Computed values

- Mo$_4$Zr$_8$CN$_3$ [P-3m1], at 8 GPa: PET-OMAD-S (machine-learned potential) volume 14.9 Å³ per atom
- Ba2FeNbO6 [P4/mmm], +2% biaxial strain in the (001) plane: PET-OMat-S (machine-learned potential) volume 14.3 Å³ per atom
- ZrCdO$_2$Br$_2$ [P4mm]: PBE+rVV10L volume 19.6 Å³ per atom
- pyrargyrite Ag$_3$SbS$_3$, at 1.5 GPa: PBE volume 22.4 Å³ per atom [measured: Ag3SbS3 (R3c) at ambient pressure: volume = 21.91 Å³/atom (diffraction)]
- VTaS$_5$ [I4mm], at 2 GPa: PET-OMat-S (machine-learned potential) volume 30.8 Å³ per atom
- Co$_3$RuSi$_8$ [Cmmm]: PET-OMat-S (machine-learned potential) volume 13.6 Å³ per atom
- Zn$_2$Hg$_3$MgO$_6$ [P3m1]: rVV10 volume 15.0 Å³ per atom
- TiO$_2$(B) [C2/m], uniaxial strain ε = -2% along [010]: PBE volume 12.1 Å³ per atom [measured: unstrained TiO2 (P42/mnm): volume = 10.40 Å³/atom (diffraction)]
- ordered Cd$_{0.25}$Zn$_{0.75}$Te [Amm2], uniaxial strain ε = +0.8% along [001]: AM05 volume 29.7 Å³ per atom
- Al$_2$InNP$_2$ [I-4m2]: PET-OMAD-S (machine-learned potential) volume 17.7 Å³ per atom
- face-centered cubic Au: PBE+D3 volume 17.2 Å³ per atom [measured: volume = 16.88 Å³/atom (293 K, diffraction)]
- Al2SiO5 [Pnnm]: MACE-MPA-0 (machine-learned potential) volume 11.1 Å³ per atom [measured: volume = 10.71 Å³/atom (295 K, diffraction)]
- Ga$_7$Cs [R-3m], uniaxial strain ε = -1% along [0001]: PBEsol volume 22.4 Å³ per atom [measured: unstrained Ga7Cs (R-3m): volume = 22.97 Å³/atom (diffraction)]
- Zn$_2$PCl [P3m1]: PBE+D3(BJ) volume 22.0 Å³ per atom
- CoNiSi4 [P4/mmm], +1.5% uniaxial strain along [100]: SevenNet-0 (machine-learned potential) volume 13.1 Å³ per atom
- TaPt$_6$GeSi [P-6]: PBEsol volume 15.4 Å³ per atom